ThCr2Si2-type TlCo2S2 (I4/mmm): theory against experiment

Volume. Experiment gives 18.13 Å³/atom (diffraction). Calculations give 18.83 Å³/atom with DFT (r2SCAN) and 18.21 Å³/atom with DFT (PBE).

Net moment. Measurements give 0.328 μB/atom (from the saturation magnetisation). Calculations give 0.353 μB/atom with DFT (PBE), 0 μB/atom with DFT (r2SCAN), 0.368 μB/atom with DFT (PBEsol) and 0.327 μB/atom with vdW-DF-cx.

Lattice constant c. In the lab it is 12.956 Å (X-ray diffraction). Calculations give 13.09 Å with DFT (PBE).